ZrSnS$_2$Se$_2$ (P3m1) | HSE06@PBE | computed direct gap E$_g$,dir: 1.553 eV
orthorhombic PtSi (Pnma), -1% biaxial strain parallel to (001) | GGA-PBEsol | average volume per atom: 15 Å³/atom; vs experiment: unstrained PtSi (Pnma): volume 14.79 Å³/atom (diffraction)
RuHfSr2O6 (C2/m) | LDA (remark: doubtful: it includes the strain energy of another functional's geometry) | E$_{form}$: -2.9 eV atom⁻¹
Ge$_2$CO$_6$ (C222), at the lattice parameters of Si$_2$CO$_6$ | PBE0@PBE | computed energy gap: 6.9 eV